According to r²SCAN, Al2Ni in I4/mmm has a V/N of 14.9 Å³ per atom.
According to MACE-MPA-0 (machine-learned potential), Ba4BiOP in I4mm has a V/N of 35.6 Å³ per atom.
At the MACE-MPA-0 (machine-learned potential) level, GeLaNi in P4/nmm shows a V/N of 21.0 Å³ per atom.
In the lab, SeZn (F-43m) shows a volume of 22.55 Å³/atom (diffraction). According to r²SCAN, SeZn in R3m has a V/N of 22.7 Å³ per atom.
At the GGA-PBEsol level, Sc5Bi4Te in I4/m shows a V/N of 25.8 Å³ per atom.
At the GGA-PBEsol level, Ge2NiPtSi2Zr4 in Cm shows a V/N of 16.6 Å³ per atom.
According to PET-MAD-S 1.6 (machine-learned potential), Ga3N2P in C2 has a V/N of 13.9 Å³ per atom.
At the GGA-PBEsol level, CaGe2S8Sr3 in C2 shows a V/N of 26.5 Å³ per atom.